{"compound": "YCrO₃", "space_group": "Pnma, no. 62", "method": "r2SCAN meta-GGA", "remark": "not the ground state", "average volume per atom [Å3/atom]": 11.0}
{"compound": "GaGeS", "space_group": "C2/m", "method": "r²SCAN+D3(BJ)", "average volume per atom [Å3/atom]": 22.2}
{"compound": "Hf₃Co₆B₃Si₂Ge", "space_group": "Fmm2, no. 42", "method": "HSE06 hybrid DFT", "average volume per atom [Å3/atom]": 11.6}
{"compound": "ZrRuRhGa", "space_group": "F4̄3m, no. 216", "method": "r2SCAN meta-GGA", "average volume per atom [Å3/atom]": 15.4}
{"compound": "CrTiZrN₃", "space_group": "I4mm, no. 107", "method": "PET-OMat-S (machine-learned potential)", "average volume per atom [Å3/atom]": 10.4}
{"compound": "ScGa₁₁Ge₆O₃₀", "space_group": "P1, no. 1", "method": "DFT (PBEsol)", "remark": "doubtful: the cell isn't fully relaxed", "average volume per atom [Å3/atom]": 11.2}
{"compound": "PtCu4Ag", "space_group": "C2/m", "method": "r2SCAN meta-GGA", "average volume per atom [Å3/atom]": 13.1}
{"compound": "Co6Fe3Al2In", "space_group": "Immm", "method": "r2SCAN meta-GGA", "average volume per atom [Å3/atom]": 11.9}
{"compound": "In3VO4", "space_group": "Imm2", "method": "HSE06 hybrid DFT", "average volume per atom [Å3/atom]": 19.3}
{"compound": "Zn₂Lu₂AlGaSe₂Te₆", "space_group": "P1, no. 1", "method": "r2SCAN meta-GGA", "average volume per atom [Å3/atom]": 32.5}
{"compound": "Sc2BiSbTe6", "space_group": "Pm", "method": "SevenNet-0+D3(BJ) (machine-learned potential)", "average volume per atom [Å3/atom]": 30.3}
{"compound": "Zr₂Ta₂NbFe", "space_group": "C2/m, no. 12", "method": "BEEF-vdW", "average volume per atom [Å3/atom]": 18.8}
{"compound": "Mg2ZnNiO4", "space_group": "Pm", "method": "SevenNet-0 (machine-learned potential)", "average volume per atom [Å3/atom]": 12.2}
{"compound": "ZrMo₂SiC₄", "space_group": "P3m1, no. 156", "method": "PET-OMat-S (machine-learned potential)", "average volume per atom [Å3/atom]": 13.0}
{"compound": "Ta2Cr2O11", "space_group": "R-3m", "method": "rVV10", "average volume per atom [Å3/atom]": 14.5}
{"compound": "RhPt₃", "space_group": "I4/mmm, no. 139", "method": "r2SCAN meta-GGA", "average volume per atom [Å3/atom]": 14.9}
{"compound": "Au₂Zn₃", "space_group": "Fdd2, no. 43", "method": "r²SCAN+D4", "average volume per atom [Å3/atom]": 15.2}
{"compound": "MnCoCuNi", "space_group": "Pmmm", "method": "TM", "average volume per atom [Å3/atom]": 11.2}
{"compound": "ordered Mg₀.₄Zn₀.₆O", "space_group": "Imm2, no. 44", "method": "r2SCAN meta-GGA", "average volume per atom [Å3/atom]": 11.8}
{"compound": "Rb₄Li₄SeSTe₂", "space_group": "I4mm, no. 107", "method": "PET-OMat-S (machine-learned potential)", "average volume per atom [Å3/atom]": 29.4}
{"compound": "Ti₄WN₅", "space_group": "Fmmm, no. 69", "method": "PET-OMAD-S (machine-learned potential)", "average volume per atom [Å3/atom]": 9.4}
{"compound": "ZnCd₃Hg₂S₄Se₂", "space_group": "P1, no. 1", "method": "DFT (PBEsol)", "average volume per atom [Å3/atom]": 25.0}
{"compound": "BaHfAsPO₈", "space_group": "Cm, no. 8", "method": "HSE06 hybrid DFT", "average volume per atom [Å3/atom]": 15.5}
{"compound": "NiSi", "space_group": "Pmmn, no. 59", "method": "HSE06 hybrid DFT", "average volume per atom [Å3/atom]": 11.3, "measured": "NiSi (Pnma): volume 12.09 Å³/atom (diffraction)"}
{"compound": "zircon-type PrCrO₄", "method": "r2SCAN meta-GGA", "average volume per atom [Å3/atom]": 14.1, "measured": "volume 14.45 Å³/atom (diffraction)"}
{"compound": "Ba₈Ca", "space_group": "I4/mmm, no. 139", "method": "r2SCAN meta-GGA", "average volume per atom [Å3/atom]": 63.9}
{"compound": "Ta₃Fe₈Sn", "space_group": "R3m, no. 160", "method": "PET-OMat-S (machine-learned potential)", "average volume per atom [Å3/atom]": 13.4}
{"compound": "Ti₄C₂SnPb", "space_group": "P2/m, no. 10", "method": "PET-MAD-S 1.6 (machine-learned potential)", "average volume per atom [Å3/atom]": 15.5}
{"compound": "Ti₂MoCu", "space_group": "P4/mmm, no. 123", "method": "EAM (force field)", "remark": "doubtful: it relaxed to a cell whose proportions differ from the given one's by over 8%", "average volume per atom [Å3/atom]": 15.8}
{"compound": "Mg₃Al", "space_group": "Fmmm, no. 69", "method": "optPBE-vdW", "average volume per atom [Å3/atom]": 21.1}
{"compound": "Sr4SSe3", "space_group": "P2/c", "method": "HSE06 hybrid DFT", "average volume per atom [Å3/atom]": 30.0}
{"compound": "MgCu₂SiSTe₃", "space_group": "Cm, no. 8", "method": "BEEF-vdW", "average volume per atom [Å3/atom]": 26.3}